When CdO2Sr (space group R-3m, #166) is calculated with SevenNet-l3i5 (machine-learned potential), the shear modulus (Hill average) is 32.25 GPa, the Young's modulus (Hill average) is 86.73 GPa, the elastic constant C11 is 145.7 GPa, the elastic constant C12 is 77.56 GPa, the elastic constant C13 is 60.86 GPa and the elastic constant C33 is 148.4 GPa.
We ran QSGW on K2SrSnS4 (space group I-42m) and found that its calculated smallest direct gap is 4.657 eV.
We ran HSE06 on KMnSe2 (space group I-4m2, #119) and found that its density of states within about 0.2 eV of the Fermi level is 0.219 states/eV per atom, its spin polarisation near the Fermi level is 100 % and its largest spin moment on one atom is 4.208 μB.
We ran LDA on Al9Nb2Ti (space group P-3m1, #164) and found that its density of states within about 0.4 eV of the Fermi level is 0.545 states/eV per atom and its energy of mixing from TiAl3 and NbAl3 in the Pm-3m structure is -1.851 meV/atom.
We ran PBEsol on AgCa2Pd3 (space group R-3m, #166) and found that its energy of formation is -0.60 eV per atom.
We ran PBEsol on Ta2W (space group C2/m, #12) and found that its density is 17.87 g/cm³, its mean distance to the nearest neighbour is 2.760 Å, its lattice constant a is 10.27 Å, its lattice constant b is 3.215 Å, its lattice constant c is 6.499 Å and its β of the conventional cell is 109.0 °.
When NbTi (space group Fd-3m, #227) is calculated with PBEsol, the density of states within about 0.2 eV of the Fermi level is 1.942 states/eV per atom, the mean Fermi velocity is 3.364 10⁵ m/s, the Drude plasma energy (mean over directions) is 6.563 eV and the resistivity times mean free path, ρλ (mean over directions) is 4.713 10⁻¹⁶ Ω m².
We ran SCAN+rVV10 on ordered In0.25Ga0.75Te0.5Se0.5 (space group R3m, #160) and found that its mean electron mass is 0.10 electron masses.
We ran LDA on CoTa2 (space group I4/mcm, #140) (-2% (001) biaxial strain) and found that its density of states within about 0.2 eV of the Fermi level is 0.831 states/eV per atom.
We ran PET-OMAD-S (machine-learned potential) on InAl2Ga3N6 (space group P1) and found that its energy of formation is -0.79 eV per atom.
When Mg2N3Nb (space group C2/m, #12) is calculated with r2SCAN, the highest zone-centre vibration of the computed cell is 705.7 cm⁻¹.
When Lu2HfN3 (space group P-3m1) (on the lattice of Y2HfN3) is calculated with HSE06, the density of states within about 0.2 eV of the Fermi level is 0.151 states/eV per atom.
We ran HSE06 on Al3CuIrMo3 (space group P3m1, #156) (remark: doubtful: the average over energy may be far from the value at the Fermi level itself, and can even change the other way) and found that its density of states within about 0.2 eV of the Fermi level is 0.318 states/eV per atom.
When Ge2LaNi2 (space group I4/mmm, #139) is calculated with PBEsol, the density of states within about 0.2 eV of the Fermi level is 0.831 states/eV per atom.
When Nb5Ti2 (space group R-3m, #166) is calculated with PBEsol, the volume is 17.2 Å³ per atom.
We ran HSEsol on BPt (space group P63/mmc, #194) and found that its density of states within about 0.2 eV of the Fermi level is 0.278 states/eV per atom and its mean Fermi velocity is 8.156 10⁵ m/s.
When ordered AlP0.8As0.2 (space group Imm2, #44) is calculated with r2SCAN, the hole mass (harmonic mean over directions) is 0.451 m_e.
We ran mBEEF on Br6HgPdTl2 (space group C2/m, #12) (remark: doubtful) and found that its mean electron mass is 1.60 electron masses.
We ran PBEsol on BrCsH2Sn (space group Cm, #8) and found that its static permittivity is 17.2.
We ran SCAN on ordered K0.75Rb0.25MgBi (space group I4mm, #107) and found that its energy of formation is -0.56 eV per atom.
We ran PBEsol on ordered In0.4Ga0.4Al0.2As (space group I-4m2, #119) and found that its volume is 24.8 Å³ per atom.
We ran LDA on K4Cu4SeS3 (space group Imm2) (remark: doubtful: it includes the strain energy of another functional's geometry) and found that its energy of mixing from KCuSe and KCuS in the P63/mmc structure is 4.583 meV/atom.
We ran PET-OMAD-S (machine-learned potential) on Al2C2Sr (space group P-3m1, #164) and found that its bulk modulus is 115 GPa.
When Cu4InSn (space group F-43m, #216) is calculated with r2SCAN, the density is 8.989 g/cm³, the mean distance to the nearest neighbour is 2.658 Å, the lattice constant a is 7.116 Å and the mean distance from the In site to its 16 nearest neighbours is 2.983 Å.
When CaIn2Zn3 (space group P4/mmm) is calculated with r2SCAN, the volume is 21.4 Å³ per atom.
When Cd3SnSe4 (space group I-42m) (-1% uniaxial strain along [100]) is calculated with MACE-MPA-0 (machine-learned potential) (remark: without LO-TO splitting), the top optical phonon is 152 cm⁻¹.
We ran GFN1-xTB (tight binding) on ordered Sn0.1Ge0.3Si0.6 (space group I-4m2, #119) (ε = -3% along [110], all other strain components zero) and found that its energy relative to the unstrained cell is 7.897 meV/atom and its uniaxial stress, positive in tension is -3.635 GPa.
We ran Tersoff (force field) on 27R-CSi (under uniaxial strain of -1% in the [0001] direction) and found that its volume is 10.3 Å³ per atom. In experiments on unstrained CSi (27-layer polytype, R3m), the volume is 10.34 Å³/atom (diffraction).
When Al2CaSe6Zn2 (space group P1, #1) is calculated with PBEsol, the calculated smallest direct gap is 1.849 eV.
When CoPdAu2In (space group P3m1) is calculated with PBEsol (remark: not the ground state), the lowest optical phonon at the zone centre (negative if imaginary) is 76.46 cm⁻¹.
We ran HSE06 on Mo2Ta3W (space group P4/mmm, #123) (remark: without LO-TO splitting) and found that its top optical phonon is 233 cm⁻¹.
We ran PBEsol on Ta2Zr2CN (space group P3m1) (remark: without LO-TO splitting) and found that its top optical phonon is 615 cm⁻¹.